CuAg$_{2}$PCl$_{6}$ [R3, No. 146]
functional: Hartree-Fock
theoretical bandgap: 10.68 eV

Cu$_{3}$AgAl$_{4}$O$_{8}$ [R$\bar{3}$m, No. 166]
functional: HSE06
elastic stiffness coefficient c$_{33}$: 562.0 GPa
elastic stiffness coefficient c$_{44}$: 31.33 GPa
Poisson's ratio (Hill): 0.311
polycrystalline P-wave velocity: 7.219 km s⁻¹
transverse acoustic velocity v$_{T}$ in polycrystalline form: 3.779 km s⁻¹
elastic-constant Debye temperature T$_{D}$: 579.9 K

Ru$_{4}$Ni$_{5}$ [I4/mmm, No. 139], same cell size and shape as Fe$_{4}$Ni$_{5}$
functional: PBEsol
elastic stiffness coefficient c$_{33}$: 607.2 GPa
elastic stiffness coefficient c$_{44}$: 245.4 GPa
Poisson's ratio (Hill): 0.315
polycrystalline P-wave velocity: 7.356 km s⁻¹
transverse acoustic velocity v$_{T}$ in polycrystalline form: 3.824 km s⁻¹
elastic-constant Debye temperature T$_{D}$: 576.5 K

BaAl2Hf2O8 [P-3], on the lattice of BaAl2Ti2O8
functional: SevenNet-l3i5 (machine-learned potential)
elastic stiffness coefficient c$_{44}$: 18.10 GPa
Poisson's ratio (Hill): 0.394
polycrystalline P-wave velocity: 4.879 km s⁻¹
transverse acoustic velocity v$_{T}$ in polycrystalline form: 2.041 km s⁻¹
elastic-constant Debye temperature T$_{D}$: 267.7 K

Heusler MnCo$_{2}$Si [Fm$\bar{3}$m, No. 225], +0.8% biaxial strain parallel to (001)
functional: PET-OMat-S (machine-learned potential)
mean atomic volume: 11.2 A^3/atom
measured: unstrained MnCo2Si (Fm-3m): volume 11.09 Å³/atom (diffraction)

BaTaO$_{2}$ [C2/m, No. 12]
functional: vdW-DF-C09
formation energy per atom: -2.14 eV/atom

In$_{2}$Te [Cmcm, No. 63], at 2 GPa
functional: HSE06
near-Fermi-level density of states (DOS, window half-width ≈ 0.2 eV): 0.265 states/eV per atom

CO$_{2}$ [Pbcn, No. 60], -1.5% biaxial strain parallel to (100)
functional: rVV10
hole effective mass (harmonic mean over directions): 2.840 m₀
E(ε) − E(0): 0.407 meV per atom
⟨σ$_{∥}$⟩ (tension positive): -0.319 GPa

CaPtO$_{3}$ [P6$_{3}$22, No. 182]
functional: LDA
remark: doubtful
hole effective mass (harmonic mean over directions): 2.227 m₀

Pt2NiZn [Pmmm], no spin
functional: LAK
remark: doubtful: it includes the strain energy of another functional's geometry
total energy relative to the FM-initialised calculation: 346.3 meV per Ni atom

KSbF$_{6}$ [Fm$\bar{3}$m, No. 225], uniaxially strained by +1% along [001]
functional: PBEsol
crystal density: 2.443 g/cc
⟨d$_{NN}$⟩: 1.995 Å
distance from fluorine to the closest atom in its first coordination shell: 1.907 Å
longest F bond length in the first coordination shell: 1.907 Å
mean strain normal to the load axis: -0.070 %
measured: unstrained KSbF6 (cubic, Ia-3): density 3.457 g/cm³

CaLaBiZrO$_{6}$ [R3, No. 146], same cell size and shape as SrLaBiZrO$_{6}$
functional: HSE06
⟨d$_{NN}$⟩: 2.170 Å
mean bond length between the Ca site and its 6 nearest neighbours: 2.403 Å

CoB [P6$_{3}$/mmc, No. 194]
functional: WC
near-Fermi-level density of states (DOS, window half-width ≈ 0.2 eV): 0.195 states/eV per atom
⟨v$_{F}$⟩: 5.339 10⁵ m/s

Sc$_{2}$HfZr$_{2}$Co$_{2}$ [P1, No. 1], uniaxially strained by -2% along [100]
functional: PET-OMat-S (machine-learned potential)
mean atomic volume: 19.4 A^3/atom

CrHf$_{2}$Pd [Fm$\bar{3}$m, No. 225]
functional: vdW-DF-C09
remark: doubtful: it includes the strain energy of another functional's geometry
formation energy per atom: -0.22 eV/atom

NbAs [I41md]
functional: PET-OMat-S (machine-learned potential)
remark: without LO-TO splitting
maximum zone-center phonon frequency (no LO-TO splitting): 270 cm-1
measured: highest zone-centre phonon 268.2 cm⁻¹ (non-centrosymmetric body-centred tetragonal (NbAs type), single crystal, 300 K, polarized micro-Raman)